DFT results

A neutral Se vacancy (site 1 of 3) in Nb2W2S5Se3 (P3m1) (36-atom cell, from the pure elements) was studied in PBE+D3(BJ), where its defect formation energy equals 2.42 eV.
Hf₂ZrSe₆ (P3̄1m) was studied in PBE+D3(BJ), where its lattice constant a equals 6.450 Å, its lattice constant c equals 6.071 Å, its density equals 6.999 g/cm³, its mean distance to the nearest neighbour equals 2.671 Å and its mean spacing of the layers equals 6.072 Å.
ordered Si₁.₅Ge₀.₅C (I4̄m2) was studied in SevenNet-l3i5 (machine-learned potential) (remark: doubtful: it relaxed to a cell whose proportions differ from the given one's by over 8%), where its elastic constant C44 equals 45.65 GPa.
In the lab, Cs3AuGe4 (Pmmn) shows a volume of 35.69 Å³/atom (diffraction). Within MACE-MPA-0 (machine-learned potential), Cs3AuGe4 (Pmmn) is found to have a volume of 37.9 Å³ per atom.
Mg3ZnCd2S3Se3 (P31m) was studied in PBEsol, where its bulk modulus equals 56 GPa.
The Cdᵢ× defect in CdSn₂Te₃ (P3̄m1) (24-atom simulation cell, with respect to the elemental phases) was studied in PBEsol (remark: doubtful), where its defect formation energy equals 1.49 eV.
Experimentally, Mo (Im-3m) has a mean surface energy of 2.6 J/m². The (1 1 0) facet of bcc molybdenum (thickness t = 8.9 Å) was studied in PBE, where its surface energy equals 2.89 J/m².
Within PBE, the (1 0 0) facet of zirconium orthogermanate (I4̄m2) (thickness t = 3.8 Å) is found to have an electron affinity of 4.41 eV.